formula	symmetry	system	expt.	theory	remark	volume [Å³ per atom]
MnNi	R-3m	-	MnNi (P4/mmm): volume 11.89 Å³/atom (diffraction)	DFT (LDA)	doubtful	10.0
tetragonal HgCdSe₂	P-4m2	at 3 GPa	-	DFT (PBEsol)	-	27.7
Fe3Pt2Ni	P4/mmm	-	-	WC	not the ground state	13.0
tetragonal Cu₂Nd₂Mg	P4/mbm	-1.6% (001) biaxial strain	unstrained Cu2Nd2Mg (P4/mbm): volume 23.26 Å³/atom (diffraction)	MACE-MPA-0 (machine-learned potential)	-	23.2
orthorhombic Co₃Mn₂HoAs₃	Cmcm	-	-	DFT (PBE)	-	14.9
orthorhombic Ta₃NaO₈	Pmmn	-	Ta3NaO8 (Ibam): volume 11.05 Å³/atom (diffraction)	SevenNet-0+D3(BJ) (machine-learned potential)	-	14.3
C11b CuHf₂	-	+1.6% (001) biaxial strain	unstrained CuHf2 (I4/mmm): volume 18.64 Å³/atom (diffraction)	DFT (r2SCAN)	-	18.8
cubic GaAgPtIn	F-43m	-	-	DFT (PBEsol)	-	17.2
Cd3ZnS3Se	R3m	-	-	DFT (PBEsol)	-	24.0
AgMnAsS3	Cc	-	-	MACE-MPA-0 (machine-learned potential)	not the ground state	22.3
orthorhombic Ga₂InSb₃	Cmc2₁	-	-	DFT (PBEsol)	-	30.4
monoclinic CoLiF₄	P2₁/c	uniaxial strain ε = -3% along [100]	unstrained CoLiF4 (P21/c): volume 10.61 Å³/atom (diffraction)	AM05	not the ground state	10.9